First-principles data

| formula | symmetry | system | measured | method | computed energy band gap [eV] |
|---|---|---|---|---|---|
| zinc tin trioxide | R3̄, no. 148 | fixed ZnGeO₃ cell | unstrained ZnSnO3 (R-3): optical gap = 3.7 eV (at an unstated temperature, by optical absorption) | PBE+U | 2.9 |
| TaNiSi2 | I4/mmm | at 7.5 GPa | - | DFT (r2SCAN) | 0.0 |
| TiFe | Pm3̄m, no. 221 | 8 GPa | TiFe (CsCl type, Pm-3m) at ambient pressure: band gap = 0 eV (a metal, no gap) | DFT (PBE) | 0.0 |
| CsPbCl3 | R3m | +1% biaxial strain in the (0001) plane | - | HSE06@PBE | 2.5 |
| perovskite MgCNi₃ | - | - | band gap = 0 eV (a metal, no gap) | PBE+SOC | 0.0 |
| PSN | P4/mmm, no. 123 | - | Pb2ScNbO6 (alloy, Pm-3m): band gap = 3.2 eV (optical absorption edge) | DFT (r2SCAN) | 1.8 |
| InGaSe₂ | R3m, no. 160 | - | - | HSE06@PBE | 0.9 |
| LuInAl2As4 | P4/mmm | on the lattice of ScInAl2As4 | - | TPSS | 0.0 |
| caesium auride | Pm3̄m, no. 221 | - | optical gap = 2.6 eV (CsCl type, 298 K) | PBE0 | 1.7 |
| Y₂PtZn | P4/mmm, no. 123 | -0.5% equibiaxial strain in (001) | - | BLYP | 0.0 |
| InB₄Sb₅ | R3m, no. 160 | - | - | hybrid DFT (HSE06) | 0.0 |
| InGa₂BAs₄ | P3m1, no. 156 | - | - | DFT (r2SCAN) | 0.0 |
| AlGe₂TaO₆ | Fm3̄m, no. 225 | - | - | DFT (r2SCAN) | 2.4 |
| Sr₂Br₃I | P6̄m2, no. 187 | - | - | GW (G0W0@LDA) | 5.3 |
| BaHfN₂ | R3m, no. 160 | +1.2% equibiaxial strain in (0001) | unstrained BaHfN2 (P4/nmm): band gap = 2.17 eV (polycrystal, optical absorption edge) | HSE06@PBE | 2.6 |
| anhydrous lithium hydroxide | P4/nmm, no. 129 | +1% equibiaxial strain in (001) | - | HSE06@PBE | 6.2 |